DFT results

Ba3Ti2S6 [I4/mmm], +1% biaxial strain in the (001) plane by r2SCAN -> density of electronic states g(E) within roughly 0.4 eV on either side of the Fermi level 0.548 states/eV per atom, spin polarisation of the electronic states near the Fermi level 72.14 %, highest spin magnetic moment among all atomic sites 0.648 μ_B
orthorhombic ordered In0.25Al0.75 [#65] by HSE06 -> volume per atom 19.0 Å³ per atom
2H-WSe2, +1% uniaxial strain along [11-20] by HSE06+D3(BJ) -> computed band gap 1.47 eV; vs measured: unstrained WSe2 (P63/mmc): band gap 1.25 eV (an indirect gap, at an unstated temperature)
In4BAs2PSb2 [Cm], -0.8% biaxial strain in the (001) plane by HSE06 -> computed minimum direct energy gap 0.403 eV, strain energy 1.204 meV per atom, ⟨σ∥⟩ (tension positive) -0.911 GPa
rhombohedral CoNi3Nb2 [#166], at 7.5 GPa by HSE06 (remark: without LO-TO splitting) -> ω_max(Γ) 421 cm-1
rhombohedral SnSi8C [#160] by r2SCAN -> unit-cell edge length a 3.785 Å, c-axis length 47.00 Å, density 3.036 g/cc, mean nearest-neighbour (NN) spacing 2.253 Å
tetragonal ordered Si2.5Ge0.5C2 [#82] by PET-MAD-S 1.6 (machine-learned potential) -> E_f 0.01 eV/atom
orthorhombic Al3Ir3TiHf2Mg3 [#44], +0.75% biaxial strain in the (001) plane by PBEsol -> strain energy 0.866 meV per atom, ⟨σ∥⟩ (tension positive) 1.177 GPa
orthorhombic Ru4LaCaP4 [#65] by r²SCAN-L -> E_f -0.99 eV/atom
monoclinic PtNb3Ta [#8] by PBEsol -> density of electronic states g(E) within roughly 0.4 eV on either side of the Fermi level 0.855 states/eV per atom, shear modulus (VRH average) 76.62 GPa, E_Hill 205.2 GPa, maximum zone-centre phonon frequency ω_max of the modelled cell 234.0 cm-1, mixing energy relative to Nb4Pt and Ta4Pt in the C2/m structure -4.689 meV per atom, isotropic Poisson ratio (VRH) 0.339
AlGa3AsSb3 [Pmm2] by r2SCAN -> E_f -0.29 eV/atom
rhombohedral Ga3Sc4N7 [#166] by PET-OMat-S (machine-learned potential) (remark: without LO-TO splitting) -> ω_max(Γ) 651 cm-1
cubic BaCuF3 [#221] by PBEsol -> volume per atom 14.7 Å³ per atom
monoclinic SnSi2 [#10] by HSEsol -> computed band gap 0.43 eV
cubic AlCoRuHf [#216], on the lattice of HfRuIrAl by HSE06 -> highest spin magnetic moment among all atomic sites 0.001 μ_B
tetragonal CuRh2Ta [#123] by PBEsol -> E_f -0.46 eV/atom
tetragonal TlGaCu2S4 [#121] by MACE-MPA-0 (machine-learned potential) -> bulk modulus 62 GPa
hexagonal GaCaAsO [#186] by SevenNet-0 (machine-learned potential) -> volume per atom 19.7 Å³ per atom
orthorhombic Zr2N [#58] by TM -> volume per atom 16.0 Å³ per atom
Ge6SiC [P3m1], +1.5% biaxial strain in the (0001) plane, other dimensions held by GFN1-xTB (tight binding) -> computed band gap 0.00 eV
orthorhombic MoYN3 [#40] by PBEsol (remark: doubtful) -> mean electronic dielectric constant ε∞ 8.521, mean κ_lat (T = 300 K) 4.435 W/m·K, mean κ_lat of the monoisotopic crystal at T = 300 K 4.453 W/m·K, mean long-wavelength refractive index 2.919
rhombohedral Sn2Pb3S2Se3 [#160], -1% biaxial strain in the (11-20) plane by SevenNet-0 (machine-learned potential) (remark: without LO-TO splitting) -> ω_max(Γ) 197 cm-1
orthorhombic Al2Ga3InSb6 [#21] by PBEsol -> volume per atom 29.7 Å³ per atom
rhombohedral Al4InN4As [#160] by r2SCAN -> computed band gap 0.00 eV